Simulation summary

compound; symmetry; system; theory; remark; result; experiment
NiPdGe2(010) slab; Pmc21, No. 26; 5.9 Å film; GGA-PBE; doubtful: it includes the strain energy of another functional's geometry; surface energy per unit area 1.34 J/m^2; -
C; -; two-dimensional structure; GGA-PBE; -; work function Φ 4.24 eV; -
ordered GeS0.5Se0.5; P21/m, No. 11; two-dimensional structure, 1 layer; rev-vdW-DF2; -; VBM depth below vacuum 4.80 eV; GeS0.5Se0.5 (alloy, Pnma): ionisation energy 5.6 eV (XPS)
alpha-GeSe; -; two-dimensional structure, 3 layers; HSE06@PBE; -; VBM depth below vacuum 5.02 eV; GeSe (orthorhombic layered, Pnma): ionisation energy 5.48 eV (XPS)
AlGa2P3; I-4m2, No. 119; -; r2SCAN meta-GGA; -; theoretical band gap 1.90 eV; -
ordered Na0.75Li0.25AlO2; C2, No. 5; neutral O monovacancy (site 3 of 4), 32-atom cell, from the pure elements; r2SCAN meta-GGA; -; formation energy E_f 6.49 eV; -
AlInO3; R3c, No. 161; -; mBJ; -; direction-averaged hole mass mh (harmonic mean) 3.024 m₀; -
ordered Hf0.5Zr0.5SnTe4; -; two-dimensional structure; DFT-LDA; -; "N(E) within ~0.4 eV of EF 0.415 states/eV per atom; mixing enthalpy ΔH_mix with respect to ZrSnTe4 and HfSnTe4 in the same 2D structure -0.003 meV per atom"; -
MgO; Fm-3m; (001) surface, 12.6 Å film; PW91; -; theoretical band gap 3.64 eV; bulk MgO (Fm-3m): band gap 7.8 eV (direct)
Tl2O; R-3m; sheet, 4 layers; rVV10; -; direction-averaged hole mass mh (harmonic mean) 2.798 m₀; -
TiSnS4; P-3m1, No. 164; -; r2SCAN+D3(BJ); -; "cell parameter a 3.544 Å; cell length c 11.63 Å"; -
Ti3Hf2CN4; R3m, No. 160; neutral Ti on the Hf site (next to 3 C and 3 N), 40-atom cell; r2SCAN meta-GGA; -; N(E) within ~0.4 eV of EF 0.354 states/eV per atom; -